GeRu (space group Pm-3m, cubic), keeping the RuSi lattice by LDA => calculated band gap 0.00 eV [measured: unstrained GeRu (B20 cubic, P213): band gap 0.15 eV (ceramic, electrical resistivity)]
ordered Hf0.5Zr0.5S2 (space group P-4m2, tetragonal) by GW (G0W0@PBE) => calculated band gap 1.54 eV
BrNSn2, 2D sheet by HSE06 => calculated band gap 0.82 eV
Pb2SbVO6 (space group Amm2), +1.5% biaxial strain in the (100) plane by LDA => calculated band gap 1.40 eV
AlLaO3 (space group P3m1, trigonal) by r2SCAN => calculated band gap 2.65 eV [measured: AlLaO3 (perovskite, R-3c): band gap 5.6 eV]
Bi2O2Te (space group R3m, rhombohedral), under 6 GPa by HSE06@PBE => calculated band gap 0.62 eV
O3SrTi (space group R3m, rhombohedral) by GW (G0W0@PBE) => calculated band gap 3.68 eV [measured: O3SrTi (perovskite): band gap 3.2 eV (indirect, approximate)]
CdS4Sn3 (space group R-3m, rhombohedral), +3% strain along [0001], no Poisson relaxation by MS2 => calculated band gap 0.18 eV
BiBr6Cs2Li (space group Fm-3m, cubic) by HSE06@PBE => calculated band gap 3.67 eV
Ni2O6RuSc (space group R3, rhombohedral), keeping the ScRuFe2O6 lattice by PBE => calculated band gap 0.00 eV
CaH2 (space group Fm-3m) by vdW-DF-C09 => calculated band gap 0.00 eV
CsLuO6Ti2 (space group Amm2, orthorhombic) by HSE06 => calculated band gap 3.97 eV
NbWN2Cl2 (space group Cm), +2.4% biaxial strain in the (100) plane, other dimensions held by vdW-DF-C09 => calculated band gap 0.00 eV
Cr2Cs4S5 (space group Cm, monoclinic) by optB88-vdW => calculated band gap 0.49 eV
CoAl3 (space group P4/mmm), +2.4% uniaxial strain along [100], other dimensions held by WC => calculated band gap 0.00 eV
ordered Mg0.5Zn0.5Te0.25Se0.75 (space group Fmm2, orthorhombic), (001) in-plane biaxial strain of +1.5% by HSE06@PBE => calculated band gap 2.30 eV